First-principles data

Ba2AlTaO6 (P4/mmm), neutral O interstitial, 30-atom cell, from the pure elements
functional: LDA
formation energy: 1.0 eV

ScBi2FeO6 (R3), Cd substituting for Bi (site 2 of 2), 1 in 6
functional: PBEsol
remark: doubtful: the moment doesn't fit the electron count, so bands are partly filled on this k-mesh
net μ$_{spin}$ per cell: 12.75 μB
max. atomic spin moment m$_s$: 3.925 μB

orthorhombic NbWS$_3$Te (Pmm2, #25)
functional: PBE+D3(BJ)
a: 3.296 Å
lattice parameter b: 12.59 Å
cell parameter along the c axis: 5.669 Å
density: 7.066 g/cm³
nearest-neighbor distance averaged over all atoms: 2.476 Å
average distance between Te and its 3 nearest neighbours: 2.730 Å

B2 NiGa, neutral Ga monovacancy (V$_\text{Ga}$), 32-atom simulation cell
functional: LDA
electronic density of states near the Fermi level (within about 0.4 eV): 0.508 states/eV per atom

Ta2Ga3 (P4/m)
functional: PBEsol
a: 6.309 Å
cell parameter along the c axis: 3.983 Å
density: 11.96 g/cm³
nearest-neighbor distance averaged over all atoms: 2.630 Å
shortest interatomic distance: 2.602 Å

orthorhombic intermetallic AuPb$_2$Sn$_2$(100) surface (Aea2, #41), film thickness 10.4 Å
functional: PBEsol
γ$_{surf}$: 0.6 J/m^2

rhombohedral InGaS$_3$ (indium gallium sulfide) (R32, #155), (10$\bar{1}$0) facet, film thickness 3.7 Å
functional: HSE06@PBE
computed band gap: 3.0 eV
experiment: bulk InGaS3 (P61): band gap 2.73 eV (imaging spectroscopic ellipsometry)

monoclinic TaNbP$_2$ (tantalum niobium phosphide) (Pc, #7)
functional: PBEsol
remark: doubtful
Hill-averaged shear modulus G$_H$: 126.3 GPa
isotropic Young's modulus in the Voigt–Reuss–Hill (VRH) scheme: 316.1 GPa
ν$_H$: 0.251
polycrystalline longitudinal elastic wave velocity v$_l$: 6.501 km/s
polycrystalline shear wave velocity: 3.746 km/s
θ$_D$ from the mean sound velocity: 496.8 K

NiSbSe (P213), neutral Se-on-Ni antisite, 24-atom cell
functional: r2SCAN
electronic density of states near the Fermi level (within about 0.4 eV): 0.434 states/eV per atom

tetragonal WO$_3$ (tungsten oxide) (P4/nmm, #129), neutral O monovacancy (V$_\text{O}$) (next to 1 W), 32-atom simulation cell
functional: r2SCAN
remark: doubtful
net μ$_{spin}$ per cell: 0.418 μB
max. atomic spin moment m$_s$: 0.060 μB

Cu2NiSn (P21/m), (010) surface, 8.6 Å film
functional: PBEsol
electronic density of states near the Fermi level (within about 0.2 eV): 0.471 states/eV per atom

trigonal SnGe (tin germanide) (P3m1, #156), (11$\bar{2}$0) facet, H-capped slab of thickness 6.5 Å
functional: PBE
conduction band minimum below the vacuum level: 3.5 eV

Hf3CoPd2Ge3 (Amm2), (010) surface, 11.8 Å film
functional: r2SCAN
electronic density of states near the Fermi level (within about 0.2 eV): 0.459 states/eV per atom

Nb$_2$CIn MAX phase, Nb-site Ti (Ti$_\text{Nb}$), 1-in-16 replacement
functional: r2SCAN+SOC
electronic density of states near the Fermi level (within about 0.4 eV): 0.423 states/eV per atom

monoclinic ZrPtS$_2$Se$_2$ (Pm, #6)
functional: LDA
hole conductivity effective mass (directional harmonic mean): 0.712 m_0

tetragonal Hg$_3$SeTe$_2$ (I$\bar{4}$m2, #119)
functional: revTPSS
computed gap between the highest occupied and lowest unoccupied levels: 0.000 eV